First-principles data

| Crystal | Symmetry | System | Method | Remark | Calculated direct band gap [eV] | expt. |
|---|---|---|---|---|---|---|
| SnSi3 | R3m, no. 160 | (11-20) slab, 8.1 Å thick hydrogen-passivated film | GGA-PBE | - | 1.175 | - |
| stishovite (silicon(IV) oxide) | P42/mnm, no. 136 | (101) slab, thickness t = 11.3 Å | HSE06@PBE | - | 5.771 | bulk SiO2 (P42/mnm): optical gap = 8.75 eV (single crystal, 290 K, optical absorption threshold) |
| WMo3S8 | Cm, no. 8 | isolated sheet, 2L | DFT-LDA | - | 1.629 | - |
| BeMgO2 | P3m1, no. 156 | (11-20) slab, thickness t = 7.6 Å | HSE06@PBE | - | 5.014 | - |
| ZrSSe | P3m1, no. 156 | isolated sheet, 2L | PBE+D3(BJ) | - | 1.192 | - |
| monoclinic ZrO2 | P21/c | (010) surface, 5.2 Å film | PBE0@PBE | - | 4.419 | bulk ZrO2 (monoclinic, P21/c): smallest direct gap = 5.3 eV (electron energy loss spectroscopy) |
| TlCl (thallium monochloride) | Fm-3m, no. 225 | (001) slab, thickness t = 9.8 Å | PBE0@PBE | - | 4.510 | bulk TlCl (Pm-3m): smallest direct gap = 3.42 eV |
| WSSe | P3m1, no. 156 | - | HSE06@PBE | - | 1.720 | WSSe (alloy, P63/mmc): optical gap = 1.77 eV (1 layer, micro-photoluminescence peak) |
| In3P2As | P3m1 | (11-20) surface, 4.2 Å film | HSE06@PBE | - | 2.436 | - |
| orthorhombic germanium(II) sulfide | - | - | HSE06@PBE | - | 1.963 | smallest direct gap = 1.7 eV (single crystal, 20 K, photoreflectance) |
| alpha-PtO2 | P-3m1 | sheet, 3 layers | HSE06@PBE | - | 3.533 | - |
| MgZnO2 | P3m1, no. 156 | - | PBE0@PBE | - | 4.339 | MgZnO2 (alloy, P63mc): band gap = 4.5 eV (film) |
| AgNO2 (silver(I) nitrite) | Imm2, no. 44 | isolated sheet, 3L | DFT-LDA | - | 1.263 | - |
| BiSb (bismuth antimonide) | R3m, no. 160 | (11-20) slab, thickness t = 8.9 Å | HSE | - | 0.618 | - |
| SnGeSi | C2/m, no. 12 | (100) slab, 12.4 Å thick hydrogen-passivated film | GGA-PBEsol | - | 0.355 | - |
| ZrSiC2 | P63mc, no. 186 | (10-10) slab, thickness t = 11.4 Å | GGA-PBE | doubtful: the gap is so narrow that the bands may be crossed or inverted | 0.352 | - |